Calculations on Ge1 Si1 Sn2 in Fmm2, #42 (-1.5% (100) biaxial strain) with DFT-r2SCAN yield a cell volume per atom of 28.8 Å3/atom.
With PET-OMAD-S (machine-learned potential), we obtain for Ge1 Si1 in Fmmm, #69 (-1% (001) biaxial strain) an E_strain of 1.922 meV/atom and an average of the two in-plane principal stresses (tension taken as positive) of -1.383 GPa.
With DFT-r2SCAN, we obtain for Hf2 N2 Se1 in P6_3/mmc, #194 (remark: without LO-TO splitting) a highest optical phonon frequency at Γ of 645 1/cm.
With PET-OMat-S (machine-learned potential), we obtain for Co4 Ni1 Pd1 in P2/m, #10 a lowest zone-center optical phonon frequency (negative if imaginary) of 93.91 1/cm.
With evGW@r²SCAN, we obtain for Al1 B2 In1 N4 in Pm, #6 a calculated bandgap of 3.92 eV.
With SCAN+rVV10, we obtain for La4 S4 Se1 Te1 in C2/m, #12 a cell volume per atom of 34.3 Å3/atom.
With HISS, we obtain for F1 In1 O3 Pb2 in P4/nmm, #129 a calculated bandgap of 3.44 eV.
With DFT-HSE06, we obtain for PtAu in P4/nmm (remark: doubtful: it includes the strain energy of another functional's geometry) a ΔE relative to the CuPt-type structure of 6.21 meV/atom.
Calculations on CdGeP2 chalcopyrite with rev-vdW-DF2 yield a cell volume per atom of 23.2 Å3/atom. Experiment gives it a volume of 22.15 Å³/atom (diffraction).
With MGGAC, we obtain for K1 Na2 O3 P1 S1 in Cm, #8 (remark: doubtful) a directional harmonic mean hole mass ⟨1/m_h*⟩⁻¹ of 3.951 m₀.
Calculations on Hf2 S3 Se1 in Pm, #6 with rVV10 yield a lowest zone-center optical phonon frequency (negative if imaginary) of 53.47 1/cm.
With DFT-r2SCAN, we obtain for Au2 Ge1 Hg1 S2 Te2 in C2, #5 an ε(0) of 13.6.